Calculated properties

We ran HSE on trigonal Sc2InN3(10-10) surface in P-3m1 (11.2 Å film) and found that its calculated band gap is 0.8 eV.
We ran GGA-PBEsol on a neutral N vacancy (next to 1 In and 5 Sc) in ScInN2 in P4/nmm (32-atom cell) and found that its average nearest-neighbor outward relaxation at the defect site is 0.043 Å and its displacement d_max of the most displaced host atom is 0.282 Å.
We ran GGA-PBEsol on a neutral lithium interstitial defect in rhombohedral InGaAl2Se6 in R3 (30-atom cell) and found that its calculated width of the largest electronic gap close to E_F is 0.276 eV and its calculated ε(lowest unoccupied) − ε(highest occupied) is 0.000 eV.
We ran HSE06@PBE on trigonal MgZn2Te3(11-20) surface in P3m1 (6.5 Å film) and found that its electron affinity (EA) is 3.3 eV.
We ran PET-OMat-S (machine-learned potential) on rhombohedral Cd2Zn3S3Te2 in R3m and found that its heat of formation is -0.5 eV atom⁻¹.
We ran PBE+D3(BJ) on tetragonal FeS (iron(II) sulfide) in P4/nmm and found that its heat of formation is -0.6 eV atom⁻¹. In the lab, FeS (α, P-62c) shows a formation enthalpy of -23.9 kcal/mol (298 K).
We ran r²SCAN on CrSi2 in P6422 and found that its lattice constant a is 4.366 Å, its unit-cell edge length c is 6.316 Å, its calculated density is 5.167 g/cm3, its average nearest-neighbour interatomic distance is 2.453 Å and its shortest interatomic distance is 2.452 Å. When it is measured, a = 4.42 Å (γ hP9) and the density is 4.99 g/cm³ (298 K, X-ray density).
When wurtzite-stannite MgCu2SiSe4 is calculated with GGA-PBEsol, the average volume per atom is 22 A^3/atom. Experimentally, it has a volume of 21.98 Å³/atom (293 K, diffraction).